First-principles data

Nb2CoIr (Pmn21, orthorhombic) (under biaxial strain of -4.5% in the (010) plane) was studied in DFT-r2SCAN, where its lattice constant a equals 4.124 Å, its unit-cell parameter b equals 5.908 Å, its lattice parameter c equals 5.081 Å, its mass per unit volume equals 11.72 g/cc, its mean NN distance equals 2.532 Å and its shortest bond length from Ir to its first coordination sphere equals 2.584 Å.

Within DFT-r2SCAN, CsTlRuBr6 (P4/nmm, tetragonal) is found to have a mass per unit volume of 5.255 g/cc, a mean NN distance of 2.750 Å, a lattice constant a of 7.462 Å and a lattice parameter c of 10.42 Å.

Within r2SCAN+D3(BJ), C4H6I2N2Zn (Cmcm, orthorhombic) (P = 2 GPa) is found to have an atomic volume of 14.6 Å3/atom. Measurements on C4H6I2N2Zn (Cmcm) at ambient pressure find a volume of 17.37 Å³/atom (220 K, diffraction).

Ba2La2O5 (P21/c, monoclinic) was studied in DFT-PBEsol, where its E_f equals -3.14 eV/atom.

Within DFT-r2SCAN, Sc3Ag3CrSe8 (R-3m, rhombohedral) is found to have an E_f of -1.12 eV/atom.

Within DFT-r2SCAN, CrPtF6 (P-1, triclinic) is found to have a B0 of 49 GPa.

Co2IrPd (P21/m, monoclinic) was studied in PET-OMat-S (machine-learned potential) (remark: without LO-TO splitting), where its ω_max(Γ) equals 246 1/cm.

VSi2C3 (Cmc21) (Cmc21 order with 44% unlike pairs) was studied in r2SCAN+rVV10 (remark: doubtful: it includes the strain energy of another functional's geometry), where its E_f equals -0.10 eV/atom.